Computed values

When Cs2Li2As (space group P-3m1) is calculated with rev-vdW-DF2, the formation energy is -0.5 eV per atom.
When Sr3Ge2O7 (space group I4/mmm) (temperature: 300) is calculated with r2SCAN meta-GGA, the lattice thermal conductivity along c at 300 K by the Boltzmann equation in r2SCAN is 5.17 W/(m K).
We ran r2SCAN meta-GGA on Ca5Ge3 (space group I4/mcm) and found that its width of the hyperbolic range of photon energy is 0.00 eV, its chroma C* is 9, its lightness L* is 76, its redness a* is -8, its yellowness b* is -3 and its share of sunlight that a flat surface absorbs is 57 %.
When Rb2Te3O7 (space group P-1) is calculated with r2SCAN meta-GGA, the density is 4.74 g/cm³ and the cohesive energy is 3.69 eV/atom.
We ran r2SCAN meta-GGA on the (331) surface of Ti6Co7Al16 (space group Fm-3m) and found that its surface energy is 2.1 J/m².
We ran r2SCAN+rVV10 on Ac2SnTe (space group I41/amd) (remark: without scattering by electrons; metallic, and in good metals electrons carry most of the heat; the lattice part leaves out scattering by electrons, so may be too high) and found that its lattice thermal conductivity along a at 300 K by the Boltzmann equation in r2SCAN is 12.33 W/(m K), its lattice thermal conductivity along b at 300 K by the Boltzmann equation in r2SCAN is 12.33 W/(m K), its lattice thermal conductivity along c at 300 K by the Boltzmann equation in r2SCAN is 8.38 W/(m K), its mean lattice thermal conductivity with one isotope of each element at 300 K by the Boltzmann equation in r2SCAN is 11.13 W/(m K) and its lattice thermal conductivity in its best direction at 300 K by the Boltzmann equation in r2SCAN is 12.33 W/(m K).
We ran Boltzmann equation in r2SCAN+U on GaMoO4 (space group I41md) and found that its mean width of the phonons, as a share of their frequency, in r2SCAN+U at 300 K is 1.7 %.
We ran r2SCAN+U+rVV10 on FeIrBr6 (space group C2) and found that its net magnetic moment is 0.0 μB per atom.
When CdGa4Sb4Se (space group R3m) is calculated with r2SCAN+rVV10, the shear modulus is 30 GPa and the Young's modulus is 76 GPa.
We ran HSE06 hybrid DFT on Ba7SrTi8O24 (space group I4mm) and found that its formation energy is -3.2 eV per atom.
We ran r2SCAN meta-GGA on the (11-20) HfCo3Al2 surface (space group P-3m1) and found that its work function is 4.4 eV.
When La4O4SeS2 (space group Amm2) is calculated with r2SCAN meta-GGA, the bulk modulus is 84 GPa.
We ran r2SCAN meta-GGA on SrNiAl4 (space group Pmma) and found that its bulk modulus is 59 GPa.
We ran r2SCAN meta-GGA on AlTi2V2N3 (space group P63/mmc) and found that its largest atomic moment is 0.92 μB, its magnetisation is 0.00 T, its size of the spin polarisation at Fermi level is 0.00 % and its lead of parallel spins over the best other order is -53 meV per magnetic atom.
When YScO3 (space group Pnma) is calculated with PBE0, the theoretical band gap is 7.1 eV. As measured, YScO3 (amorphous) has a band gap of 6.0 eV (film).
We ran G0W0 from r2SCAN (with r2SCAN's spin-orbit coupling added) on Mg2HgCdSe4 (space group I-42m) and found that its theoretical least direct gap by G0W0 with spin-orbit coupling is 2.28 eV and its theoretical excess of the least direct gap over the band gap by G0W0 with spin-orbit coupling is 0.00 eV.
We ran r2SCAN meta-GGA on Ce2FeO5 (space group Pnma) and found that its net magnetic moment is 0.0 μB per atom.
We ran Boltzmann equation in r2SCAN, with Rb's mass set to 2 on RbSbTeO6 (space group Imma) (temperature: 300, mass of: Rb, mass: 2.0) and found that its share of the lattice thermal conductivity that is tunnelling between modes at 300 K by the Boltzmann equation in r2SCAN, with one element's mass changed is 6.93 %, its share of the heat-carrying phonons' scattering that is by four-phonon collisions at 300 K by the Boltzmann equation in r2SCAN, with one element's mass changed is 13.2 %, its free path beyond which half of the heat is carried at 300 K by the Boltzmann equation in r2SCAN, with one element's mass changed is 46.5 nm, its lattice thermal conductivity along a at 300 K by the Boltzmann equation in r2SCAN, with one element's mass changed is 9.90 W/(m K), its lattice thermal conductivity along b at 300 K by the Boltzmann equation in r2SCAN, with one element's mass changed is 6.52 W/(m K) and its lattice thermal conductivity along c at 300 K by the Boltzmann equation in r2SCAN, with one element's mass changed is 5.59 W/(m K).
When SrCaPb (space group Pnma) is calculated with optB86b-vdW, the density is 5.32 g/cm³ and the energy above competing phases is -30 meV/atom.
We ran r2SCAN meta-GGA on Sr2Mn2O5 (space group Pbam) and found that its volume is 12 Å³ per atom. In experiments on Sr2Mn2O5 (Pbam), the volume is 12.58 Å³/atom (diffraction).
We ran r2SCAN meta-GGA on the (111) Y12Ni6Zn surface (space group Im-3) and found that its surface energy is 1.1 J/m².
We ran HSE06 hybrid DFT on SiSe (space group Pmna) and found that its least vertical distance from the electrons' band to the next, near its edge, in HSE06, up to 5 eV is 0.75 eV.
We ran HSE06 hybrid DFT on TiSn2O6 (space group P42/mnm) and found that its theoretical band gap is 3.5 eV.
When MgZn2S3 (space group Cmc21) is calculated with r2SCAN meta-GGA, the theoretical Kane energy of the transition across the least direct gap is 11.07 eV.
We ran r2SCAN+rVV10 on Sr4Zr3TiO12 (space group P-1) and found that its net magnetic moment is 0.0 μB per atom.
When CaBeP (space group P63/mmc) is calculated with r2SCAN meta-GGA, the formation energy is -0.9 eV per atom.
We ran r2SCAN meta-GGA on the (010) surface of ZnBeSi2N4 (space group Pc) and found that its surface energy is 2.3 J/m².
When CrMnB3 (space group Cmcm) is calculated with r2SCAN meta-GGA, the largest atomic moment is 2.69 μB, the magnetisation is 0.00 T, the size of the spin polarisation at Fermi level is 0.00 % and the lead of parallel spins over the best other order is -44 meV per magnetic atom.
We ran r2SCAN meta-GGA on the (111) surface of Na8BeAl4Si7O24Cl2 (space group P-4) (remark: may be polar) and found that its surface energy is 1.3 J/m².
We ran r2SCAN+rVV10 on alpha-bismuth orthotantalate and found that its net magnetic moment is 0.0 μB per atom.
When RbLiZn3O4 (space group Cm) is calculated with r2SCAN meta-GGA, the formation energy is -1.7 eV per atom.
We ran HSE06 hybrid DFT on CuBe2GaSe4 (space group I-4) and found that its formation energy is -0.8 eV per atom.